Crystal; Symmetry; System; Method; Remark; Result; observed
GaGe2Sb; I-42d, No. 122; at 4.5 GPa; DFT-PBEsol; -; softest optical mode frequency at q = 0 (negative if unstable) 42.59 cm-1; -
Ca3Al2Te6; R3, No. 146; -; HSE12s; -; theoretical min. direct gap 1.440 eV; -
KF; Fm-3m; -1.6% biaxial strain in the (111) plane; hybrid DFT (HSE06); -; theoretical band gap Eg 8.17 eV; unstrained KF (rocksalt, Fm-3m): band gap 10.7 eV
Cu2In2S3Te; C2, No. 5; -; mBJ; -; theoretical min. direct gap 0.637 eV; -
Ag2PbGeCl6; R3, No. 146; -; DFT-PBEsol; -; "shear modulus (VRH average) 3.96 GPa; Hill-averaged Young's modulus 11.25 GPa; C11 30.34 GPa; C12 24.60 GPa; C13 19.45 GPa"; -
NbW3; Immm, No. 71; at 4 GPa; SevenNet-0 (machine-learned potential); without LO-TO splitting; highest optical phonon frequency at Γ 192 cm-1; -
CaRuRhP2; I-4m2, No. 119; -; DFT (r2SCAN); -; cell volume per atom 15.8 Å^3/atom; -
InGa3AsSb3; R3m; -; hybrid DFT (HSE06); -; cell volume per atom 28.9 Å^3/atom; -
MoPt; P4/mmm, No. 123; -; PET-OMAD-S (machine-learned potential); without LO-TO splitting; highest optical phonon frequency at Γ 186 cm-1; -
MgSiO3 (magnesium metasilicate); Pmma, No. 51; -; r²SCAN+D3(BJ); -; electron band mass 0.43 m0; -
Ti4MoPd3; P4/mmm; -; hybrid DFT (HSE06); -; ΔEf -0.49 eV/atom; -
Ga3AlN4; P3m1, No. 156; -1.2% biaxial strain in the (0001) plane; vdW-DF3-opt2; -; theoretical band gap Eg 2.24 eV; Ga3AlN4 (alloy, P63mc): band gap 3.95 eV (film, 106 nm, 300 K, spectroscopic ellipsometry)
Cu2HgSnS2Se2; Fmm2, No. 42; -; HISS; -; electron band mass 0.12 m0; -
Sr2Y; R-3m, No. 166; on the lattice of Sr2Ca; DFT (r2SCAN); -; "electronic density of states near the Fermi level (within about 0.2 eV) 2.308 states/eV per atom; average Fermi velocity 1.739 10⁵ m/s; direction-averaged ωp 2.421 eV; basal-plane Drude plasma energy ħω_p 2.165 eV; ħω_p,c 2.864 eV; ρ × λ (directional average) 19.35 10⁻¹⁶ Ω m²"; -
In2Al3P2As3; R3m, No. 160; -; DFT-PBEsol; -; softest optical mode frequency at q = 0 (negative if unstable) 39.06 cm-1; -
LaY2ZrO; P4/mmm, No. 123; -; DFT (LDA); -; electronic density of states near the Fermi level (within about 0.2 eV) 0.928 states/eV per atom; -
HfSi2GeO8; Cmm2, No. 35; -; RPA@r²SCAN; -; ΔEf -2.74 eV/atom; -
Ba2BiBr; C2/m; -; DD-RSH-CAM; -; theoretical band gap Eg 1.66 eV; -
Zr2CP; P4/mmm, No. 123; -; DFT-PBEsol; -; B0 179 GPa; -
Al2Ga2SbAs3; Pmm2, No. 25; -; optB88-vdW; -; electron band mass 0.03 m0; -
CaCo2O6; P-31m; -; DFT-PBEsol; without LO-TO splitting; highest optical phonon frequency at Γ 672 cm-1; -
In3Ga2As4Sb; R3m, No. 160; -; MACE-MPA-0 (machine-learned potential); without LO-TO splitting; highest optical phonon frequency at Γ 236 cm-1; -
MgPb2Sn3Te6; C2/m, No. 12; -; DFT (r2SCAN); -; cell volume per atom 32.5 Å^3/atom; -
WMo2Ru5; Fmm2; -; DFT-PBEsol; -; ΘD (elastic) 476.5 K; -
CsKRb2Mg4Sb4; I4mm, No. 107; -; DFT-PBEsol; without LO-TO splitting; highest optical phonon frequency at Γ 261 cm-1; -
B2NP; P3m1, No. 156; -; N12; -; cell volume per atom 8.5 Å^3/atom; -
Sb8Te5S7; Pm, No. 6; -; rVV10; -; electron band mass 0.26 m0; -
Cs3RbAu2Bi2; Pm; -; r²SCAN+SOC; -; ΔEf -0.52 eV/atom; -
IrAl3; P2/c; on the lattice of AgAl3; DFT (r2SCAN); -; electronic density of states near the Fermi level (within about 0.2 eV) 0.390 states/eV per atom; -
GaAl2P3; Imm2, No. 44; +3% biaxial strain in the (001) plane; DFT (r2SCAN); -; "energy relative to the unstrained structure 15.47 meV atom⁻¹; average in-plane stress (tensile positive) 3.941 GPa"; -
AuAlS2; R-3m, No. 166; -; AM05; -; theoretical band gap Eg 1.58 eV; -
SiTe2; I-42d; -; SCAN+rVV10; -; theoretical min. direct gap 1.746 eV; -